Computed values

[MACE-MPA-0 (machine-learned potential)] ordered Na0.5Li0.5TaO3 [#155] (remark: without LO-TO splitting): top optical phonon = 919 cm-1
[GGA-PBE] double perovskite Cs2AgAsCl6 (remark: without LO-TO splitting): top optical phonon = 249 cm-1
[GGA-PBE] CdIn2 [Fm-3m] (remark: without LO-TO splitting): top optical phonon = 107 cm-1
[MACE-MPA-0 (machine-learned potential)] MgMn6Ga6 [#191] (remark: without LO-TO splitting): top optical phonon = 245 cm-1
[LDA] antiperovskite CdCNi3 (remark: without LO-TO splitting): top optical phonon = 569 cm-1
[GGA-PBE] rhombohedral BaTiO3, +1% equibiaxial strain in (0001) (remark: without LO-TO splitting): top optical phonon = 540 cm-1; vs expt.: unstrained BaTiO3 (R3m): highest zone-centre phonon 522 cm⁻¹ (single crystal, Raman scattering)
[GGA-PBE] hexagonal MgB2 (remark: without LO-TO splitting): top optical phonon = 689 cm-1
[PET-OMat-S (machine-learned potential)] Mg2Sn [Fm-3m], on the lattice of Mg2Pb (remark: without LO-TO splitting): top optical phonon = 194 cm-1; vs expt.: unstrained Mg2Sn (antifluorite, Fm-3m): highest zone-centre phonon 221 cm⁻¹ (ceramic, 300 K, Raman spectroscopy)
[EAM (force field)] PtCoPd [#107] (remark: without LO-TO splitting): top optical phonon = 243 cm-1
[r²SCAN] AgCuBr2 [#156] (remark: without LO-TO splitting): top optical phonon = 169 cm-1
[GGA-PBEsol] Li3Cd [Fm-3m] (remark: without LO-TO splitting): top optical phonon = 355 cm-1
[rVV10] GeSb2Se2Te2, nanosheet (remark: without LO-TO splitting): top optical phonon = 185 cm-1